DFT results

## TeSO₆ (R3̄), under 3 GPa
LDA results
cell volume per atom: 9.0 Å³ per atom

## AlGa₃N₃P (P3m1), [0001]–[11̄00] shear strain: +2.25%
LDA results
calculated band-gap energy: 0.00 eV

## HfMnO₂Br₂ (Cmm2)
rev-vdW-DF2 results
net magnetic moment μ: 0.00 Bohr magnetons per atom

## Al2NCl, sheet, +1.5% biaxial strain in its plane
PET-OMAD-S (machine-learned potential) results
energy difference ΔE with respect to the unstrained lattice: 2.830 meV per atom
average in-plane stress (tensile positive): 0.790 N/m

## BiI (F4̄3m)
PBE+D3(BJ) results
mass per unit volume: 5.428 g/cc
mean nearest-neighbour (NN) spacing: 3.220 Å
length of lattice vector a: 7.435 Å
shortest Bi–X distance (X any atom): 3.220 Å

## ZrHfBa₂O₆ (P4/mmm), -1.5% strain along [110], no Poisson relaxation
HSE06@PBE results
calculated band-gap energy: 5.13 eV

## Cr₂SbBi (P6̄m2)
PET-OMat-S (machine-learned potential) results
C44: 65.56 GPa
ν_VRH: 0.272
polycrystalline longitudinal elastic wave velocity vl: 3.764 km/s
S-wave velocity of the polycrystalline material: 2.106 km/s
elastic Debye temperature θD: 250.0 K

## FeCoPdRu (Pmmm), on the lattice of FeCoPdNi
PBEsol results
electronic DOS in a window of about ±0.2 eV centered on the Fermi energy: 1.181 states/eV per atom
average electron speed at the Fermi level: 3.123 10⁵ m/s
spin polarization around the Fermi energy: 12.81 %
maximum local spin moment: 2.298 μB

## Mo₇WN₈ (P2/m), +2% [100] uniaxial strain
PBE results
length of lattice vector a: 5.056 Å
lattice parameter b: 2.842 Å
length of lattice vector c: 11.39 Å
mass per unit volume: 9.812 g/cc
mean nearest-neighbour (NN) spacing: 2.169 Å
d_min(N–first shell): 2.151 Å

## ZrAl₂CaO₆ (P4/mmm)
SCAN results
hole effective mass (harmonic mean over directions): 0.789 m_e
G_VRH: 154.1 GPa
aggregate Young's modulus Y (VRH): 375.5 GPa
C11: 421.1 GPa
C12: 127.9 GPa

## rock-salt PbTe
AM05 results
cell volume per atom: 33.7 Å³ per atom
lab value: volume 33.60 Å³/atom (diffraction)

## CdH₂O₂, 2D form
PBE results
average two-dimensional elastic modulus E2D: 34.18 N/m

## TiS₂ (P3̄m1)
LDA results
C13: 14.99 GPa
C33: 63.55 GPa
C44: 21.92 GPa
ν_VRH: 0.202

## LiAgSO₄ (P6₃)
AM05 results
calculated band-gap energy: 2.67 eV

## VTaTi₂Si₄ (Pmm2)
vdW-DF-cx results
remark: doubtful: it includes the strain energy of another functional's geometry
heat of formation: -0.44 eV/atom

## HfIn3N4 (Pm-3m)
PBE results
electronic DOS in a window of about ±0.2 eV centered on the Fermi energy: 0.267 states/eV per atom

## Al₂YInN₄ (P4̄2m)
rVV10 results
cell volume per atom: 13.8 Å³ per atom

## Zn₂As₂O₇ (C2/m)
PW91 results
remark: doubtful: it includes the strain energy of another functional's geometry
heat of formation: -1.11 eV/atom

## Ni3Sn3In (Cm)
PBE results
average nearest-neighbor distance at the 6-coordinate In site: 2.759 Å

## SbO₂F (P4₂/mmc)
PBEsol results
electronic DOS in a window of about ±0.2 eV centered on the Fermi energy: 0.187 states/eV per atom

## CdPSe₃, 2D form, biaxially strained in plane by +1%
PBEsol results
frequency of the lowest Γ-point optical mode (negative values denote imaginary frequencies): 11.69 1/cm

## Nb₅ZrC₆ (C2/m)
PW91 results
cell volume per atom: 11.6 Å³ per atom

## SnSiC₂ (Pmm2)
PBEsol results
cell volume per atom: 14.5 Å³ per atom

## NaSr2O6Br (Fm-3m)
MACE-MPA-0 (machine-learned potential) results
frequency of the lowest Γ-point optical mode (negative values denote imaginary frequencies): -85.86 1/cm

## scheelite HfGeO₄
PBE results
cell volume per atom: 10.5 Å³ per atom
lab value: volume 10.34 Å³/atom (diffraction)

## PtHfS₄ (P2/m)
PBE+D3(BJ) results
hole effective mass (harmonic mean over directions): 0.570 m_e

## anatase-type ZrO₂
LDA results
ε(0): 14.6
lab value: ZrO2 (phase not stated): static permittivity 25 (gate dielectric)

## SnMgN₂ (P3m1)
PET-OMat-S (machine-learned potential) results
frequency of the lowest Γ-point optical mode (negative values denote imaginary frequencies): 128.9 1/cm

## Zn3In2Si3N8 (Pm), -1.5% uniaxial strain along [100]
PBEsol results
length of lattice vector a: 5.567 Å
lattice parameter b: 3.142 Å
length of lattice vector c: 10.50 Å
mass per unit volume: 5.628 g/cc
mean nearest-neighbour (NN) spacing: 1.841 Å
d_min(N–first shell): 1.694 Å

## Cd3In (Pm-3m), on the lattice of Ag3In
PBE results
C44: 14.55 GPa
ν_VRH: 0.418
polycrystalline longitudinal elastic wave velocity vl: 3.981 km/s
S-wave velocity of the polycrystalline material: 1.494 km/s
elastic Debye temperature θD: 189.1 K

## SiTe₂ (P3̄m1)
PBE+D3(BJ) results
remark: without LO-TO splitting
ω_max(Γ): 300 1/cm

## Pb₃SiC₂ (P3m1)
LDA results
electronic DOS in a window of about ±0.2 eV centered on the Fermi energy: 0.282 states/eV per atom